DFT results

Crystal	Space group	System	experimental value	Theory	Remark	Result
IrRuMoO6	No. 164	ordered, space group P-3m1, 0% unlike pairs	-	DFT-r2SCAN	-	net moment 0.21 μB/atom
Ni7Fe2Mn5	No. 123	-	-	SevenNet-l3i5 (machine-learned potential)	-	volume 12.0 Å³/atom
PbRuLa3	No. 221	-	-	PET-OMAD-S (machine-learned potential)	-	volume 31.9 Å³/atom
WMo3Zr2O16	No. 1	+1% isotropic strain within the (001) plane	-	DFT-r2SCAN	-	lattice constant a 7.061 Å; lattice constant b 7.067 Å; lattice constant c 7.494 Å; density 5.191 g/cm³; mean distance to the nearest neighbour 1.835 Å; shortest distance from W to its first shell of neighbours 1.716 Å
C10H12Sb2O4	No. 2	-	-	r2SCAN+D3(BJ)-ATM	-	volume 11.9 Å³/atom
Zr5Si2C3	No. 166	in the Zr5Ga2C3 lattice	-	DFT-PBEsol	-	shear modulus (Hill average) 101.8 GPa; Young's modulus (Hill average) 245.4 GPa; elastic constant C11 278.3 GPa; elastic constant C12 66.34 GPa; elastic constant C13 79.65 GPa; elastic constant C33 244.4 GPa
In2VF6	C2/m	spins alternating (110) planes	-	BLYP	-	largest spin moment on one atom 0.994 μB
Mg2Fe2Ge2N	C2/m	+0.5% biaxial strain in the (010) plane	-	PBEsol+DMFT	-	calculated band gap 0.00 eV
TlFe5	No. 123	-	-	DFT-PBEsol	doubtful	mean distance to the nearest neighbour 2.491 Å; lattice constant a 2.932 Å
B6NP5	Pmm2	+3% biaxial strain in the (001) plane	-	GFN1-xTB (tight binding)	-	volume 11.3 Å³/atom
ZnCdBeSe3	No. 44	-3.6% uniaxial strain parallel to [010]	-	DFT (LDA)	-	calculated band gap 1.21 eV
Sn2S3Se	No. 156	+3% isotropic strain within the (0001) plane	-	r2SCAN+D3(BJ)	-	lattice constant a 3.811 Å; lattice constant c 23.50 Å; density 4.636 g/cm³; mean distance to the nearest neighbour 2.629 Å; shortest distance from S to its first shell of neighbours 2.611 Å; longest distance from S to its first shell of neighbours 2.618 Å
titanite-type CaGe2O5	No. 15	+1.2% isotropic strain within the (100) plane	unstrained CaGe2O5 (P1): volume 11.28 Å³/atom (diffraction)	rigid-ion Morse (force field)	-	volume 12.0 Å³/atom
HfSeI2	No. 160	-	-	GLLB-SC	-	calculated band gap 2.71 eV
Sc2GaZn	Fm-3m	-	-	DFT-PBEsol	-	density 5.190 g/cm³; mean distance to the nearest neighbour 2.859 Å; lattice constant a 6.604 Å; mean distance from the Ga site to its 8 nearest neighbours 2.859 Å
Fe2Pd3Ni3	Pm	+0.75% biaxial strain in the (001) plane	-	LAK	-	density of states within about 0.2 eV of the Fermi level 0.661 states/eV per atom; spin polarisation near the Fermi level -62.26 %; largest spin moment on one atom 3.097 μB